According to DFT-r2SCAN, Mg<sub>4</sub>SSe<sub>3</sub> [Pm-3m, No. 221] has a V/N of 19.7 Å³/atom. At the DFT-HSE06 level, CuGe<sub>3</sub>Ni<sub>2</sub> [P6<sub>3</sub>/mcm, No. 193] shows a V/N of 14.3 Å³/atom. At the DFT-r2SCAN level, AsBiO<sub>3</sub> [P2<sub>1</sub>2<sub>1</sub>2, No. 18] shows a V/N of 16.9 Å³/atom. At the DFT-r2SCAN level, Cd<sub>2</sub>OS [I-42d, No. 122] shows a V/N of 20.3 Å³/atom. According to DFT-r2SCAN, BiHf<sub>7</sub>O<sub>32</sub>Zr<sub>8</sub> [P-42m, No. 111] has a V/N of 11.4 Å³/atom. At the DFT-r2SCAN level, BaAl2HfO6 [P-1] shows a V/N of 14.0 Å³/atom. At the DFT-r2SCAN level, BeCs<sub>2</sub>O<sub>8</sub>Ti<sub>3</sub> [P2<sub>1</sub>, No. 4] shows a V/N of 18.2 Å³/atom. At the DFT-r2SCAN level, AlPd<sub>2</sub>Te [P4/nmm, No. 129] shows a V/N of 19.9 Å³/atom. At the r2SCAN+rVV10 level, NaTl4In5Se10 [I4/m] shows a V/N of 27.3 Å³/atom. According to DFT-HSE06, NaCl-type calcium telluride has a V/N of 32.5 Å³/atom. Measurements on CaTe (Fm-3m) find a volume of 31.93 Å³/atom (diffraction). At the r2SCAN+rVV10 level, K<sub>2</sub>NbO<sub>4</sub>Ta [Pmma, No. 51] shows a V/N of 12.5 Å³/atom. According to r2SCAN+rVV10, Rb<sub>2</sub>SnTe<sub>3</sub> [C2/m, No. 12] has a V/N of 43.5 Å³/atom.